Simulation summary

| Compound | Symmetry | Case | Theory | Remark | Computed bandgap energy [eV] | expt. |
|---|---|---|---|---|---|---|
| Pb4Zr3TiO12 | P1 | - | HSE | - | 3.96 | - |
| Eu2H5 | I41/amd | - | r²SCAN | - | 0.00 | - |
| Rb4CaBr6 | R-3c | - | HSE | - | 5.45 | - |
| Si2Te | Cmcm | - | HSE | - | 0.12 | - |
| Cu2InBSe4 | I-4 | - | HSE | - | 1.77 | - |
| LiSc2Te3 | Immm | - | r²SCAN | - | 0.00 | - |
| Bi24Ga7AlO48 | Cm | - | r2SCANh | - | 3.56 | - |
| Li4Cr3Ti3V2O16 | P1 | - | HSE | - | 1.63 | - |
| AgInS2 | Pna21 | - | HSE06 with spin-orbit coupling | - | 1.61 | band gap 1.98 eV (300 K, polarized electroreflectance) |
| orpiment (As2S3) | P21/c | - | G0W0 with spin-orbit coupling | - | 2.99 | band gap 2.7 eV (monoclinic alpha (orpiment), optical absorption) |
| TbPd2Ge2 | I4/mmm | - | r²SCAN | 4f levels left out | 0.00 | - |
| C5H4O3N2S2 | P-1 | - | r2SCAN+rVV10 | - | 2.28 | - |
| La3Cu4Ge4 | Immm | - | r2SCAN+rVV10 | - | 0.00 | - |
| protoenstatite (MgSiO3) | - | - | r²SCAN | - | 5.54 | MgSiO3 (enstatite, Pbca): band gap 8.8 eV (300 K, normal-incidence specular reflectance) |
| AlTa2O6 | Cmmm | spin-unpolarized | r²SCAN | - | 0.42 | - |
| NaCa2GeO4F | P1 | - | HSE | - | 5.22 | - |
| In3AsTe2 | Immm | - | r²SCAN | - | 0.00 | - |
| LiGaMo2O8 | P-1 | - | r2SCAN+rVV10 | - | 3.72 | - |
| Ag16Ge7RuO24 | P1 | - | HSE | - | 0.86 | - |
| Mg5In | R32 | - | r²SCAN | - | 0.00 | - |
| Er2ZnS4 | Pnma | - | r2SCAN+rVV10 | 4f levels left out | 2.72 | - |
| Ag2MoBr6 | P-31c | - | HSE | - | 0.27 | - |
| Cu16TaP15N32 | I-4 | - | r2SCANh | - | 2.74 | - |
| LiBiGe3Te5 | Cm | - | r²SCAN | - | 0.75 | - |
| UHf4C5 | R-3m | - | r²SCAN | - | 0.00 | - |
| SrZr(AsO4)2 | C2/m | - | r2SCANh | - | 5.21 | - |
| SrErF5 | C2/c | - | HSE | 4f levels left out | 9.62 | - |
| Ba16NbP7O24N8 | Cm | - | r2SCANh | - | 4.69 | - |
| CuMnZrS4 | Imma | - | r²SCAN | - | 0.00 | - |
| ZrGe2O6 | P-31m | - | HSE | - | 5.33 | - |
| Ga16Al16BiAs31 | Fmm2 | - | HSEsol | - | 1.70 | - |
| Bi7InGe6O24 | R3 | - | HSE06 with spin-orbit coupling | - | 3.97 | - |